Calculated properties

According to LAK, Cd4Hg3SeTe6 (Cm) has an orientationally averaged effective hole mass (harmonic average) of 0.119 mₑ.

According to PBEsol, PtSn4 (P4/nbm) has a mean atomic volume of 23.5 A^3/atom. Experimentally, PtSn4 (Ccce) has a volume of 23.39 Å³/atom (diffraction).

At the r2SCAN+rVV10 level, AsNbP3W (Cm) (under 16 GPa) shows a calculated electronic band gap of 0.00 eV.

At the MACE-MPA-0 (machine-learned potential) level, GeSiW (P3_212) shows a G_Hill of 135.8 GPa, a Young's modulus (Voigt–Reuss–Hill average) of 346.2 GPa, a single-crystal elastic constant C11 of 457.5 GPa, a single-crystal elastic constant C12 of 140.5 GPa, a single-crystal elastic constant C13 of 180.3 GPa and a single-crystal elastic constant C33 of 389.2 GPa.

At the vdW-DF-cx level, Al4As2PSb (P3m1) shows a calculated direct band gap of 0.446 eV.

According to MACE-MPA-0+D3(BJ) (machine-learned potential), In3N4Sc (Pm-3m) has a mean atomic volume of 12.4 A^3/atom.

At the PET-MAD-S 1.6 (machine-learned potential) level, α-CTa2 ((0001) in-plane biaxial strain of +2.4%) shows a min. optical phonon freq. at Γ (imag. as negative) of 103.8 cm-1.

According to PBEsol, CZr (Fm-3m) (at the lattice parameters of TaC) has a B_0 of 413 GPa. Measurements on unstrained CZr (NaCl type (B1), Fm-3m) find a bulk modulus of 214.2 GPa (298 K, sample density 6.118 g/cm3).

At the PBEsol level, BaO9Sn3Sr2 (P4/mmm) ((001) in-plane biaxial strain of +0.8%) (remark: doubtful) shows an orientationally averaged effective hole mass (harmonic average) of 1.073 mₑ.

According to r2SCAN, a sheet of PtSe2 has a CBM effective mass of 0.31 mₑ.

At the LDA level, InNTi2 MAX phase (under uniaxial strain of -1.5% in the [0001] direction) shows an a-axis lattice constant of 3.050 Å, a unit-cell parameter c of 13.53 Å, a crystal density of 6.843 g/cm^3, a mean nearest-neighbour (NN) spacing of 2.271 Å, a shortest N–X distance (X in the first shell) of 2.057 Å and a distance from N to its farthest first-shell neighbor of 2.057 Å. Measurements on unstrained InNTi2 (P63/mmc) find a = 3.074, c = 13.975 Å (powder XRD) and a density of 6.54 g/cm³ (theoretical density from lattice parameters).

According to PET-MAD-S 1.6 (machine-learned potential), VW (I41/amd) (-3% biaxial strain in the (001) plane) has a mean atomic volume of 14.3 A^3/atom.

At the PBEsol level, HfGeSiO6 (P2) shows a CBM effective mass of 0.66 mₑ.

According to PBE, Hg2SeTe (R3m) (remark: doubtful) has a single-crystal elastic constant C44 of 11.19 GPa, a Poisson's ratio (Hill) of 0.352, a longitudinal acoustic velocity (polycrystalline average) of 2.685 km s⁻¹, a transverse sound velocity v_t of the polycrystalline aggregate of 1.283 km s⁻¹ and a Θ_D (elastic) of 133.0 K.

According to r2SCAN, Cl5KSn2 (I4/mcm) has a min. optical phonon freq. at Γ (imag. as negative) of -34.70 cm-1, an average high-frequency dielectric constant of 3.806, a polarization-averaged long-wavelength refractive index of 1.951 and a birefringence Δn (n_e − n_o) of -0.247.

According to PET-OMAD-S (machine-learned potential), AsIn6P5 (Pm) ((001) in-plane biaxial strain of +3%) has an elastic strain energy of 18.40 meV/atom and a half-trace of the in-plane stress tensor (compression negative) of 3.588 GPa.

At the GFN1-xTB (tight binding) level, GeSi (P-3m1) shows a mean atomic volume of 23.2 A^3/atom.

At the EAM (force field) level, Fe9NiPd2 (P4/mmm) (remark: doubtful: it relaxed to a cell whose proportions differ from the given one's by over 8%; without LO-TO splitting) shows an ω_max(Γ) of 303 cm-1.

At the LDA level, a sheet of BiI6Sb (uniaxial strain of +2% parallel to the shortest primitive vector) shows a calculated electronic band gap of 2.21 eV.

At the MACE-MPA-0 (machine-learned potential) level, CuO3Sn (C2/m) shows an E_form of -1.26 eV/atom.

At the HSE03 level, a sheet of SSe3SnZr (uniaxial strain of +3.6% parallel to the shortest primitive vector, no Poisson relaxation) shows an ionization potential (IP) of 6.46 eV.

At the LDA level, PtS4Sn (P2/m) (remark: doubtful: it includes the strain energy of another functional's geometry) shows an E_form of -0.57 eV/atom.

According to PET-MAD-S 1.6 (machine-learned potential), I6KNa2Sb (P4/m) has an E_form of -1.06 eV/atom.

At the GW (G0W0 from PBE) level, 2H-S2Sn (P-3m1) shows a calculated electronic band gap of 2.07 eV. Experiment gives it a band gap of 2.2 eV (298 K, direct).